Calculated properties

Compound & Symmetry & Case & Theory & Result & lab value \\
\hline
ordered Zr$_{0.5}$Ti$_{0.5}$S$_2$ & P2$_1$2$_1$2 & - & r²SCAN+rVV10 & energy per atom referenced to the P4/nbm structure -126.1 meV atom⁻¹ & - \\
SnSiGe2 & I-42d & +1% uniaxial strain along [001] & DFT (PBE) & ⟨ε$_⊥$⟩ -0.274 % & - \\
NbW6MoPt4 & Pm & +2% biaxial strain in the (010) plane & DFT (PBEsol) & D(E) averaged from about 0.4 eV below to about 0.4 eV above E$_F$ 0.713 states/eV per atom; ΔE vs. the undeformed cell 18.57 meV atom⁻¹; mean in-plane stress (negative in compression) 9.194 GPa & - \\
Ru$_6$Ge$_2$Si & P$\bar{6}$ & - & DFT (PBEsol) & enthalpy of formation -0.08 eV atom⁻¹ & - \\
Eu2IrRhGe2 & Pmc21 & - & PBE+U & enthalpy of formation -0.61 eV atom⁻¹ & - \\
Ge9Si & R3m & - & PET-MAD-S 1.6 (machine-learned potential) & shear modulus (VRH average) 37.74 GPa; Young's modulus E in the Hill approximation 94.66 GPa; C11 119.6 GPa; C12 39.29 GPa; C13 33.40 GPa; C33 125.7 GPa & - \\
Si3GeO8 & C2 & on the lattice of SnSi3O8 & HSE06@PBE & calculated electronic band gap 6.70 eV & - \\
InAlB$_2$N$_4$ & Pm & (010) plane strained biaxially by +3%, remaining dimensions unchanged & HSE06@PBE & calculated electronic band gap 1.50 eV & - \\
BiSbSe$_2$Te & R3m & - & DFT-LDA & min. optical phonon freq. at Γ (imag. as negative) 48.02 cm⁻¹ & - \\
Ba$_3$TaSn$_2$O$_9$ & P4/mmm & - & SevenNet-0 (machine-learned potential) & min. optical phonon freq. at Γ (imag. as negative) 61.63 cm⁻¹ & - \\
Sn$_2$BiSb$_3$Te$_8$ & Cm & biaxially strained by -0.75% in the (100) plane & rev-vdW-DF2 & distance from tellurium to the furthest atom in its first coordination sphere 3.245 angstrom; out-of-plane strain normal to (100) 0.866 % & - \\
Pb$_2$MgS$_2$Se & P3m1 & - & PET-OMAD-S (machine-learned potential) & min. optical phonon freq. at Γ (imag. as negative) 47.69 cm⁻¹ & - \\
CrTiNbN$_3$ & P3m1 & biaxially strained by -1% in the (11$\bar{2}$0) plane & PET-OMat-S (machine-learned potential) & ΔE vs. the undeformed cell 2.721 meV atom⁻¹; mean in-plane stress (negative in compression) -4.577 GPa & - \\
MnAs & P6$_3$/mmc & at the lattice parameters of MnSb & rSCAN & net spin moment 2.00 μB/atom & unstrained MnAs (phase not stated): saturation moment per atom = 1.7 μB (extrapolated to 50 at.% As and 0 K) \\
Pd8GeSi7 & Cm & - & DFT (PBEsol) & average volume per atom 14.7 A^3/atom & - \\
Au & - & - & PET-OMat-S (machine-learned potential) & average volume per atom 17.9 A^3/atom & volume = 16.96 Å³/atom (diffraction) \\
ordered Sn$_{0.5}$Si$_{0.5}$O$_2$ & I$\bar{4}$m2 & - & HSE06 hybrid DFT & calculated electronic band gap 3.91 eV & - \\
ilmenite CdSnO$_3$ & R$\bar{3}$ & +1.6% axial strain in the [0001] direction & DFT-LDA & CBM effective mass 0.15 mₑ & - \\
Ta2MoCN2 & Amm2 & - & LAK & D(E) averaged from about 0.2 eV below to about 0.2 eV above E$_F$ 0.156 states/eV per atom & - \\
LaZn2 & Imma & - & PET-OMat-S (machine-learned potential) & average volume per atom 22.5 A^3/atom & volume = 23.00 Å³/atom (diffraction) \\
GaAlO3 & I4/mcm & - & SCAN & average volume per atom 9.3 A^3/atom & - \\
ordered Ta$_{0.5}$Nb$_{0.5}$N & P$\bar{6}$m2 & - & r²SCAN+D3(BJ)-ATM & average volume per atom 10.6 A^3/atom & - \\
Bi4SSeTe4 & C2/m & - & PBE+D3(BJ) & d$_{min}$(S–first shell) 3.012 angstrom; distance from sulfur to the furthest atom in its first coordination sphere 3.021 angstrom & - \\
Zr4Hf3N7 & C2/m & +3% biaxial strain in the (001) plane & WC & calculated electronic band gap 0.00 eV & - \\